Computed values

MS-B86bl predicts that trigonal Ge2MgSiY in P3m1 has a volume per atom of 21.7 Å³/atom. DFT-PBEsol gives cubic AuInMg in F-43m a volume per atom of 22.1 Å³/atom. DFT-r2SCAN predicts that ZrNi2Sb in P63/mmc has a volume per atom of 15.8 Å³/atom. As measured, unstrained PtIn2 (Fm-3m) has a volume of 21.37 Å³/atom (diffraction). DFT-r2SCAN predicts that PtIn2 in Fm-3m (+1.5% uniaxial strain along [110]) has a volume per atom of 22.0 Å³/atom.